Relaxed structures from a DFT study of 2H-MoTe2 (P63/mmc) with Nb on 12.5% of the Mo sites (1.6×10²¹ cm⁻³); bulk layered crystal, periodic array of neutral dopants, at the undoped r2SCAN+rVV10 lattice

They can include metastable forms, forms that only their symmetry keeps from distorting, and reference structures, such as a clean host or a free molecule. Many lattices were held, and may come from another functional.

A doped cell (Mo7NbTe16, net moment 0.2 μB), relaxed in r2SCAN+rVV10 on the undoped crystal's lattice:
{"group": "P-6m2", "cell": {"a": 7.084, "c": 14.181}, "sites": [["Mo", "1f", "2/3", "1/3", 0.5], ["Mo", "3j", 0.004, 0.502, 0], ["Mo", "3k", 0.1667, 0.3334, 0.5], ["Nb", "1a", 0, 0, 0], ["Te", "2g", 0, 0, 0.3733], ["Te", "2i", "2/3", "1/3", 0.1249], ["Te", "6n", 0.1686, 0.3372, 0.129], ["Te", "6n", 0.5, 0.0001, 0.3733]]}
